DFT results

r2SCAN+U+rVV10 predicts that spinel CdFe2O4 in Fd-3m, #227 has a magnetic moment of 0.00 μB per atom.

r2SCAN+rVV10 predicts that CsAlTe3 in P21/c, #14 has a magnetic moment of 0.00 μB per atom.

DFT-r2SCAN gives Cs2LiNbO4 in Cmc21, #36 a magnetic moment of 0.00 μB per atom.

r2SCAN+rVV10 predicts that Na4AgCl5 in I4/m, #87 has a magnetic moment of 0.00 μB per atom.

DFT-r2SCAN gives double perovskite Ba2CoWO6 a magnetic moment of 0.00 μB per atom. As measured, Ba2CoWO6 (Fm-3m) has a saturation moment per atom of 0.21 μB (in a saturating field, 1.6 K, pulsed-field magnetization).

DFT-HSE06 predicts that WTe3O12 in R-3c, #167 has a magnetic moment of 0.00 μB per atom.

r2SCAN+rVV10 predicts that Y5SiTe4 in C2/m has a magnetic moment of 0.00 μB per atom.

DFT-r2SCAN gives δ-Pd2Al3 a magnetic moment of 0.00 μB per atom.

r2SCAN+rVV10 predicts that LiTiCoSi in F-43m has a magnetic moment of 0.00 μB per atom.

DFT-r2SCAN predicts that K2Cd3GeP4 in P-3m1, #164 has a magnetic moment of 0.00 μB per atom.

DFT-r2SCAN predicts that Tl3TaSe4 in I-43m has a magnetic moment of 0.00 μB per atom.

r2SCAN+rVV10 predicts that Bi3SbSe6 in Cm has a magnetic moment of 0.00 μB per atom.

DFT-r2SCAN gives IrCu72Si23 in P-6m2 a magnetic moment of 0.00 μB per atom.

DFT-r2SCAN gives Ba3FeTa2O9 in P-3m1 a magnetic moment of 0.00 μB per atom.

r2SCAN+rVV10 gives AuMo7Se16 in P1, #1 (remark: the magnetic order is undecided) a magnetic moment of 0.04 μB per atom.

DFT-PBEsol predicts that ScS in P63/mmc, #194 has a magnetic moment of 0.00 μB per atom.

DFT-r2SCAN predicts that Y2Co5B4 in Fmmm, #69 has a magnetic moment of 0.04 μB per atom.

HSEsol predicts that ordered Mg0.25Hg0.25Cd0.5Se in I-42m, #121 has a magnetic moment of 0.00 μB per atom.

DFT-r2SCAN predicts that Eu4Sb2O in I4/mmm, #139 has a magnetic moment of 4.00 μB per atom.

r2SCANh predicts that Zn16Hf7VO32 in C2/m, #12 (remark: the magnetic order is undecided) has a magnetic moment of 0.02 μB per atom.

DFT-r2SCAN predicts that MgV36Rh17C18 in P-6m2, #187 has a magnetic moment of 0.00 μB per atom.

r2SCAN+rVV10 predicts that antiperovskite Sc3InN has a magnetic moment of 0.00 μB per atom.

r2SCAN+rVV10 gives CaPbCl4 in C2/m, #12 a magnetic moment of 0.00 μB per atom.

DFT-r2SCAN gives La2Ir2Cu in Immm, #71 a magnetic moment of 0.00 μB per atom.